DFT results

* Ge1 Nb2 O6 [#15]: hybrid DFT (HSE06) theoretical electronic band gap 2.75 eV
* ZrIrSb [F-43m]: hybrid DFT (HSE06) theoretical electronic band gap 2.08 eV; vs experimental value: optical gap 1.9 eV (diffuse reflectance)
* mercury niobium oxide (Hg₂Nb₂O₇) [#227]: hybrid DFT (HSE06) theoretical electronic band gap 2.09 eV; vs experimental value: band gap 1.8 eV (n-type electrode)
* yttrium gold oxide (YAuO₂) [#166]: DFT (r2SCAN) theoretical electronic band gap 3.06 eV